Computed values

Al4AsPSb2 (Fmm2, no. 42) was studied in PBE, where its density equals 3.667 g/cm³, its nearest-neighbor distance averaged over all atoms equals 2.495 Å, its lattice constant a equals 8.370 Å, its b-axis length equals 16.78 Å and its unit-cell parameter c equals 11.80 Å.
B2 TiRu (Pm-3m, no. 221) (+2.4% [110] uniaxial strain) was studied in PBE, where its density equals 8.384 g/cm³, its nearest-neighbor distance averaged over all atoms equals 2.645 Å, its distance from ruthenium to the closest atom in its first coordination shell equals 2.645 Å, its maximum first-shell Ru–neighbour separation r_max equals 2.707 Å and its mean transverse strain ε_trans equals -0.691 %.
Within PBE, HgHfNSb (P3m1, no. 156) is found to have a density of 8.374 g/cm³ and a nearest-neighbor distance averaged over all atoms of 2.293 Å.
As measured, PdBi (P63/mmc) has a density of 11.88 g/cm³ (sobolevskite, X-ray density) and a = 4.23, c = 5.69 Å (sobolevskite). Within PBEsol, PdBi (P63/mmc, no. 194) is found to have a density of 11.86 g/cm³, a nearest-neighbor distance averaged over all atoms of 2.820 Å, a lattice constant a of 4.262 Å, a unit-cell parameter c of 5.615 Å and an avg. NN distance at the Pd site (8 neighbors) of 2.827 Å.
Within PBE, HfCo2GeSi4 (Pm, no. 6) is found to have a density of 6.727 g/cm³, a nearest-neighbor distance averaged over all atoms of 2.327 Å, a lattice constant a of 5.992 Å, a b-axis length of 3.609 Å, a unit-cell parameter c of 6.216 Å and an interaxial angle β in the conventional cell of 117.9 °.
Ti2Pt2S7Se (Cm, no. 8) was studied in PBE, where its density equals 5.417 g/cm³, its nearest-neighbor distance averaged over all atoms equals 2.363 Å, its lattice constant a equals 11.74 Å, its b-axis length equals 7.308 Å, its unit-cell parameter c equals 6.895 Å and its interaxial angle β in the conventional cell equals 125.1 °.
CdMnTe2 (I-42d, no. 122) was studied in PBE (remark: not the ground state), where its density equals 5.210 g/cm³, its nearest-neighbor distance averaged over all atoms equals 2.767 Å, its lattice constant a equals 6.454 Å, its unit-cell parameter c equals 12.93 Å and its minimum nearest-neighbour distance for Cd equals 2.859 Å.
Within PBE, MgCd2ZnS4 (I-4) is found to have a density of 3.878 g/cm³, a nearest-neighbor distance averaged over all atoms of 2.430 Å, a lattice constant a of 5.754 Å, a unit-cell parameter c of 11.45 Å and an avg. NN distance at the S site (4 neighbors) of 2.490 Å.
As measured, CsAlO2 (Fd-3m) has a = 8.098 Å (diffraction). CsAlO2 (Fd-3m, no. 227) was studied in PBEsol, where its density equals 4.760 g/cm³, its nearest-neighbor distance averaged over all atoms equals 2.160 Å, its lattice constant a equals 8.121 Å and its avg. NN distance at the Cs site (20 neighbors) equals 3.427 Å.
Within PBE, CuZn3O4 (P3m1, no. 156) is found to have a density of 5.482 g/cm³, a nearest-neighbor distance averaged over all atoms of 1.987 Å, a lattice constant a of 3.269 Å, a unit-cell parameter c of 10.59 Å and an avg. NN distance at the Cu site (4 neighbors) of 1.992 Å.
Within PBEsol, Mn2FePtCu4 (Pmm2, no. 25) is found to have a density of 10.30 g/cm³, a nearest-neighbor distance averaged over all atoms of 2.565 Å, a lattice constant a of 3.654 Å, a b-axis length of 3.684 Å, a unit-cell parameter c of 7.364 Å and an avg. NN distance at the Cu site (12 neighbors) of 2.592 Å.
Within r2SCAN, Ru2MoSi6 (I4/mmm) is found to have a density of 6.553 g/cm³, a nearest-neighbor distance averaged over all atoms of 2.494 Å, a lattice constant a of 3.225 Å, a unit-cell parameter c of 22.74 Å and an avg. NN distance at the Ru site (10 neighbors) of 2.574 Å.